DFT results

PBEsol+D3 gives MgGeP2 (I-42d) (+2% biaxial strain in the (001) plane) a volume of 21.7 Å³/atom.
HSE06+D3 gives Xe (Fm-3m) (at 4 GPa) a theoretical smallest direct gap of 7.694 eV. Experiment gives Xe (solid, Fm-3m) at ambient pressure a band gap of 9.3 eV (55 K).
SevenNet-0 (machine-learned potential) gives In5C3P (P63mc) a volume of 18.6 Å³/atom.
r2SCAN meta-GGA gives ordered Mg0.5Hg0.5GeAs2 (I-4) an energy of formation of -0.19 eV/atom.
DFT (PBEsol) predicts that FePd3Ag (Cmcm) (remark: without LO-TO splitting) has a top optical phonon of 223 cm-1.
DFT (PBEsol) predicts that Na2HgSnS2Te2 (Fmm2) (+0.5% uniaxial strain along [001]) has a volume of 31.9 Å³/atom.
r2SCAN+D3(BJ) predicts that C10H8BrN3O2 (P21/m) (remark: doubtful: the k-points may have missed a band edge, or a crossing of bands) has a hole mass (harmonic mean over directions) of 4.803 m_e.
DFT-LDA predicts that Al6MoO12 (R-3) (remark: doubtful) has a mean electron mass of 5.94 m_e.
DFT-LDA predicts that YRh2P2 (P4/nmm) (uniaxial [001] strain of +1%) has a theoretical band gap of 0.00 eV.
GW (G0W0 from PBE) predicts that W2CrSe4Te2 (P3m1) has a theoretical smallest direct gap of 0.778 eV.
r2SCAN meta-GGA gives CuZrF6 (P-31c) a volume of 13.3 Å³/atom.
DFT (PBEsol) predicts that ordered Hf0.5Zr0.5Ti2MoC3 (Pm) has a net moment of 0.09 μB/atom.
DFT-LDA gives Ti2Ag3 (I4/mmm) a density of states within about 0.2 eV of the Fermi level of 1.227 states/eV per atom, a spin polarisation near the Fermi level of -2.09 % and a largest spin moment on one atom of 0.332 μB.
SCAN+rVV10 predicts that Cs2PdF6 (Fm-3m) has a mean electron mass of 2.86 m_e.
HSE06 hybrid DFT predicts that Mn7Fe2O6 (C2/m) (in the unit cell of Mn7Ga2O6) has a density of states within about 0.4 eV of the Fermi level of 0.139 states/eV per atom, a spin polarisation near the Fermi level of 15.14 % and a largest spin moment on one atom of 4.277 μB.
PBEsol+SOC gives tetragonal YC2 (I4/mmm) (+2% uniaxial strain along [110]) a volume of 13.7 Å³/atom. In experiments on unstrained YC2 (I4/mmm), the volume is 13.95 Å³/atom (diffraction).
optB88-vdW predicts that CrRh2Pb (I4/mmm) (+2% (001) biaxial strain) has a net moment of 0.00 μB/atom.
r2SCAN meta-GGA predicts that MnCoNiAu6 (Cm) has a volume of 15.9 Å³/atom.
r2SCAN meta-GGA gives HfIrCu (Cmcm) an energy of formation of -0.67 eV/atom.
SevenNet-0 (machine-learned potential) gives CaMg (Pm-3m) a shear modulus (Hill average) of 9.89 GPa, a Young's modulus (Hill average) of 26.01 GPa, an elastic constant C11 of 30.75 GPa, an elastic constant C12 of 19.83 GPa, an elastic constant C44 of 14.71 GPa and a Poisson's ratio (Hill average) of 0.315.
HSE06 hybrid DFT predicts that NiCuGaAl (F-43m) has a lowest optical phonon at the zone centre (negative if imaginary) of 132.6 cm⁻¹.
PET-OMat-S (machine-learned potential) predicts that LaCu3As2 (P-3m1) has a volume of 17.5 Å³/atom.
DFT (PBEsol) gives Ni2CoAl5 (Imm2) an energy of formation of -0.37 eV/atom.
DFT (PBEsol) gives LiFeSn2O6 (R3) (magnetic ordering: UUD) a mean distance to the nearest neighbour of 1.980 Å.